| Compound | Symmetry | System | Theory | Remark | Result | experiment |
|---|---|---|---|---|---|---|
| Au2InSb3 | Imm2 | - | r2SCAN | - | density 8.627 g/cm³; mean distance to the nearest neighbour 2.710 Å; lattice constant a 4.306 Å; lattice constant b 9.837 Å; lattice constant c 7.944 Å; mean distance from the Au site to its 4 nearest neighbours 2.723 Å | - |
| Al3Nb4C6 | P6_3/mmc | - | MACE-MPA-0 (machine-learned potential) | - | elastic constant C44 143.8 GPa; Poisson's ratio (Hill average) 0.286; longitudinal speed of sound in a polycrystal 8.550 km/s; transverse speed of sound in a polycrystal 4.678 km/s; elastic Debye temperature 689.3 K | - |
| GaScP2 | P3m1 | - | PET-OMAD-S+D3(BJ) (machine-learned potential) | without LO-TO splitting | highest zone-center phonon 398 cm⁻¹ | - |
| GeSi3O8 | Cmmm | strained +2.25% in shear between [010] and [001] | PBEsol | - | mean distance to the nearest neighbour 1.774 Å; shortest distance from Ge to its first shell of neighbours 1.860 Å; longest distance from Ge to its first shell of neighbours 1.899 Å | - |
| SnGe3Si2N8 | Pm | - | SevenNet-0 (machine-learned potential) | - | shear modulus (Hill average) 66.29 GPa; Young's modulus (Hill average) 175.4 GPa; Poisson's ratio (Hill average) 0.323; Vickers hardness (empirical estimate) 10.01 GPa; longitudinal speed of sound in a polycrystal 7.314 km/s; transverse speed of sound in a polycrystal 3.741 km/s | - |
| RhNi2AgAl4 | P4/mmm | - | PET-OMat-S (machine-learned potential) | - | shear modulus (Hill average) 46.21 GPa; Young's modulus (Hill average) 125.4 GPa; elastic constant C11 238.4 GPa; elastic constant C12 68.53 GPa; elastic constant C13 133.6 GPa; elastic constant C33 165.2 GPa | - |
| NiRuSi4 | R-3m | at 3 GPa | PBE | - | density of states within about 0.2 eV of the Fermi level 0.348 states/eV per atom | - |
| GaInSe2 | R3m | - | PBEsol+D3(BJ) | - | volume 25.0 Å³ per atom | - |
| InGaSeTe | R3m | -2.4% biaxial strain in the (0001) plane | RPBE+D3 | - | volume 29.8 Å³ per atom | - |
| Co2PdPtCu4 | P4mm | at 5 GPa | WC | - | magnetic moment 0.47 μB per atom | - |
| Ga4As3P | P-43m | - | PBE | - | computed band gap 0.44 eV | Ga4As3P (alloy, F-43m): band gap = 1.72 eV (film, photoluminescence) |
| ReMoS4 | P-6m2 | - | rev-vdW-DF2 | - | magnetic moment 0.07 μB per atom | - |
| WMoN2 | Pmm2 | - | LDA | - | density of states within about 0.2 eV of the Fermi level 0.516 states/eV per atom | - |
| Al3Ti3C5 | P6_3/mmc | +2% biaxial strain parallel to (0001), zero out-of-plane strain | PBEsol | - | density of states within about 0.4 eV of the Fermi level 0.145 states/eV per atom; energy relative to the unstrained cell 13.53 meV/atom; mean in-plane stress, positive in tension 10.55 GPa | - |
| Ge7C | Amm2 | - | PET-MAD-S 1.6 (machine-learned potential) | - | bulk modulus 71 GPa | - |
| NbMoSSe3 | P3m1 | - | GFN1-xTB (tight binding) | without LO-TO splitting | highest zone-center phonon 320 cm⁻¹ | - |